Task: estimate the PBEsol result for orthorhombic CGe2Si5 in Pmm2, no. 25.
Answer: average volume per atom 17.7 Å3/atom

Measurements on unstrained CdSe (P63mc) find a volume of 28.05 Å³/atom (diffraction).
Task: estimate the PET-OMAD-S (machine-learned potential) result for sphalerite-type cadmium(II) selenide (+2.4% biaxial strain in the (110) plane).
Answer: average volume per atom 28.8 Å3/atom

Task: estimate the HSE06 result for monoclinic AlIn5P4Sb2 in Pm, no. 6.
Answer: computed lowest direct bandgap 0.406 eV

Task: estimate the AM05 result for Ta6Pt7 in R-3m.
Answer: computed energy gap 0.00 eV

Task: estimate the PBEsol result for tetragonal Ga3ZnPt4Y2 in P-4m2, no. 115.
Answer: reflectivity R(λ = 589 nm) 57.59 %, n(589 nm) 1.836, extinction coefficient k at 589 nm 3.045 and extinction coefficient k at 193 nm 1.807

Task: estimate the r2SCAN result for tetragonal Fe8Si in I4/mmm, no. 139 (spins ferromagnetic) (remark: doubtful: it relaxed to a cell whose proportions differ from the given one's by over 8%).
Answer: computed energy gap 0.00 eV

Q: What does PBEsol give for HfRh in P4/mmm (on the lattice of TaRh) (remark: doubtful)?
A: The elastic modulus C11 is 410.1 GPa, the elastic modulus C33 is 370.3 GPa, the Poisson's ratio ν_H in the Hill approximation is 0.406 and the speed of sound (longitudinal, polycrystalline) is 4.760 km/s.

Q: What does r2SCAN give for FePdAs in P4/nmm?
A: The reflectivity R(λ = 589 nm) is 46.55 %, the n(589 nm) is 3.030, the extinction coefficient k at 589 nm is 2.537, the n(193 nm) is 1.653 and the extinction coefficient k at 193 nm is 2.061.

Task: estimate the SevenNet-0 (machine-learned potential) result for Cd2Gd in Fd-3m.
Answer: Voigt–Reuss–Hill shear modulus 14.06 GPa, Young's modulus (Voigt–Reuss–Hill average) 38.09 GPa, elastic modulus C11 61.57 GPa, elastic modulus C12 34.71 GPa, elastic modulus C44 14.49 GPa and Poisson's ratio ν_H in the Hill approximation 0.355

Q: What does r2SCAN give for Lu6TaO12 in R-3 (-3% biaxial strain in the (0001) plane, other dimensions held)?
A: The average distance from each atom to its closest neighbor is 2.059 Å, the smallest first-neighbour distance of lutetium is 2.108 Å and the maximum first-shell Lu–neighbour separation r_max is 2.463 Å.

Task: estimate the PBEsol result for tetragonal Ru8V in I4/mmm, no. 139 (remark: without LO-TO splitting).
Answer: highest Γ-point phonon frequency 241 cm^-1

Experimentally, unstrained Na2CO3 (C2/m) has a volume of 11.39 Å³/atom (110 K, diffraction).
Task: estimate the PET-OMat-S (machine-learned potential) result for Na2CO3 in P63/mmc (-0.5% biaxial strain in the (0001) plane).
Answer: average volume per atom 12.7 Å3/atom

Q: What does PBEsol give for LiCd2GaTe4 in I-4?
A: The bulk modulus B_0 is 35 GPa.

Task: estimate the LDA result for FeSi-type RuGe.
Answer: absorption edge at α = 10 μm⁻¹ 0.298 eV, reflectivity R(λ = 589 nm) 54.94 %, n(589 nm) 4.526, extinction coefficient k at 589 nm 3.105, n(193 nm) 2.587 and extinction coefficient k at 193 nm 2.893

Q: What does HSE06 give for triclinic Mn2Cd2SSe3 in P1, no. 1 (+1.2% uniaxial strain along [001])?
A: The magnetic moment per atom is 0.00 μ_B/atom.

Task: estimate the PET-OMat-S (machine-learned potential) result for cubic InFeRuV in F-43m, no. 216 (on the lattice of TaRuFeIn).
Answer: Voigt–Reuss–Hill shear modulus 49.02 GPa, Young's modulus (Voigt–Reuss–Hill average) 131.0 GPa, elastic modulus C11 191.7 GPa, elastic modulus C12 104.2 GPa, elastic modulus C44 52.87 GPa and Poisson's ratio ν_H in the Hill approximation 0.336

Task: estimate the r2SCAN result for Ta3Ni in Cmmm (at 8 GPa).
Answer: average volume per atom 15.5 Å3/atom

Task: estimate the PET-OMat-S (machine-learned potential) result for rhombohedral As6WO12 in R-3, no. 148.
Answer: lowest zone-center optical phonon frequency (negative if imaginary) 50.24 cm^-1

Task: estimate the PBEsol result for Ni3Sn-type InNi3 (+4.5% biaxial strain in the (0001) plane, other dimensions held).
Answer: density of electronic states g(E) within roughly 0.2 eV on either side of the Fermi level 1.117 states/eV per atom, spin polarization near E_F -38.42 %, largest single-site spin moment (m_max) 0.186 Bohr magnetons, elastic strain energy 51.62 meV/atom and mean in-plane normal stress in the tension-positive convention 12.99 GPa

Task: estimate the r2SCAN+SOC result for HfTa2Ge2 in P4/mbm (+1% uniaxial strain along [110]).
Answer: density of electronic states g(E) within roughly 0.2 eV on either side of the Fermi level 0.230 states/eV per atom

Q: What does optB88-vdW give for Ta5W4Mo in P4/mmm (-1.5% uniaxial strain along [110])?
A: The density of electronic states g(E) within roughly 0.2 eV on either side of the Fermi level is 0.663 states/eV per atom.

Task: estimate the BEEF-vdW result for hexagonal Ir3Nb in P6_3/mmc, no. 194.
Answer: E_f -0.62 eV per atom

In experiments on Ni3S4 (Fd-3m) at ambient pressure, the volume is 15.10 Å³/atom (diffraction).
Task: estimate the PBEsol result for polydymite (trinickel tetrasulfide) (at 4 GPa).
Answer: average volume per atom 14.0 Å3/atom

Task: estimate the PBEsol result for orthorhombic PdNiRh4Hf2 in Cmmm, no. 65.
Answer: E_f -0.73 eV per atom